When La2MgAg (space group Fm-3m) is calculated with r²SCAN, the bulk modulus is 42 GPa.
We ran r²SCAN on NaPF6 (space group R3) and found that its formation energy is -2.96 eV per atom.
When C3N (space group R-3m) is calculated with r²SCAN, the volume is 8.7 Å³ per atom.
We ran r2SCAN+U on Rb3NiF6 (space group C2/m) and found that its volume is 17.1 Å³ per atom.
We ran r2SCAN+rVV10 on RbNa3Pt2C4 (space group P21/m) and found that its density is 5.03 g/cm³, its energy above competing phases is 53 meV/atom and its cohesive energy is 4.82 eV/atom.
When CrNbI6 (space group P-31m) is calculated with r2SCAN+rVV10, the formation energy is -0.57 eV per atom.
When LaBTe3 (space group R32) is calculated with rev-vdW-DF2, the formation energy is -0.38 eV per atom.
When LaAgOSe (space group R-3m) is calculated with r²SCAN, the density is 6.82 g/cm³, the energy above competing phases is 73 meV/atom and the cohesive energy is 5.19 eV/atom.
In experiments on PbSe (Fm-3m), the cohesive energy is 523 kJ/mol, or 2.71 eV per atom (heats of formation). In experiments on PbSe (rock salt, Fm-3m), the density is 8.26 g/cm³. We ran r2SCAN+rVV10 on PbSe (space group R3c) and found that its density is 7.54 g/cm³ and its cohesive energy is 3.45 eV/atom.
When KFeP (space group P4/nmm) (double counting: fixed, kelvin: 600) is calculated with PBEsol+DMFT at 600 K with a fixed double counting, paramagnetic, the paramagnet's gap by DMFT is 0.0 eV, the mass enhancement by DMFT is 1.8, the electronic heat capacity coefficient γ by DMFT, per formula unit is 10.2 mJ/(mol K²), the paramagnet's largest lasting local moment along one axis by DMFT is 0.8 μB and the largest instantaneous local moment along one axis by DMFT is 1.97 μB.
When AlCrO3 (space group R3c) (transition: Curie) is calculated with r2SCAN+U fit to orders, the Curie-Weiss temperature by the fit to orders is 99 K, the magnon bandwidth by the fit to orders is 36 meV and the spin-wave stiffness by the fit to orders is 32 meV Å².
We ran r2SCAN+rVV10 on SrCaSnS4 (space group Ama2) and found that its formation energy is -1.61 eV per atom.
When NaTl2BiF6 (space group C2/c) is calculated with r2SCAN+rVV10, the theoretical band gap is 4.40 eV.
Experimentally, AlAsO4 (P3121) has a density of 3.25 g/cm³. When AlAsO4 (space group I41md) is calculated with PBE, the density is 4.91 g/cm³, the energy above competing phases is 74 meV/atom and the cohesive energy is 5.05 eV/atom.
When LiV2O5 (space group Cm) is calculated with r2SCAN+U, the theoretical band gap is 1.24 eV.
When Cd3Te4 (space group R-3m) is calculated with r2SCAN+rVV10, the formation energy is -0.26 eV per atom.
We ran r2SCAN+rVV10 on Cs2Sn2Se2S3 (space group C2/c) and found that its density is 4.51 g/cm³, its energy above competing phases is 13 meV/atom and its cohesive energy is 3.48 eV/atom.
When TaMoTe2Se2 (space group P-6m2) is calculated with r2SCAN+rVV10, the volume is 24.0 Å³ per atom.
We ran PBE on Li3VO4 (space group I-42m) and found that its net magnetic moment is 0.00 μB per atom.
We ran r²SCAN on LiBiBeO3 (space group P-1) and found that its theoretical band gap is 3.28 eV.
When Te2SO7 (space group Pmn21) is calculated with r2SCAN+rVV10, the net magnetic moment is 0.00 μB per atom.
We ran HSEsol on Cu2HgSI2 (space group Cmc21) and found that its theoretical least direct gap is 1.83 eV, its density is 6.51 g/cm³ and its energy above competing phases is -2 meV/atom.
When C15 NaPt2 (space group Fd-3m) is calculated with r²SCAN, the net magnetic moment is 0.00 μB per atom.
We ran r²SCAN on Tl3Be2Br11 (space group P321) and found that its electronic permittivity by r2SCAN is 4.87.
When HfFe2Ge2 (space group I4/mmm) is calculated with r²SCAN, the largest atomic moment is 2.70 μB, the magnetisation is 0.00 T, the size of the spin polarisation at Fermi level is 0.0 % and the lead of parallel spins over the best other order is -5.4 meV per magnetic atom.
We ran r²SCAN on La13Tc2Ag4 (space group Immm) (no spin) and found that its theoretical band gap is 0.00 eV.
As measured, PbBiO2I (I4/mmm) has an optical gap of 1.92 eV (powder, diffuse reflectance). When PbBiO2I (space group I4mm) is calculated with HSE06, the theoretical band gap is 2.58 eV.
When InF (space group P4/nmm) (no spin) is calculated with r2SCAN+U+rVV10, the formation energy is -1.86 eV per atom.
When Pd7TlB (space group F-43m) is calculated with r²SCAN, the formation energy is -0.23 eV per atom.
Experiment gives SrCl2 (Fm-3m) a band gap of 7.5 eV (Cl K and L2). When fluorite-type SrCl2 is calculated with r2SCAN0, the theoretical band gap is 7.66 eV.
When KTi2F7 (space group I4/mmm) is calculated with r2SCAN+U, the density is 3.49 g/cm³ and the energy above competing phases is 54 meV/atom.
As measured, Li3NbO4 (C2/m) has a volume of 9.39 Å³/atom (20 K, diffraction). We ran HSE06 on Li3NbO4 (space group Pnma) and found that its volume is 11.6 Å³ per atom.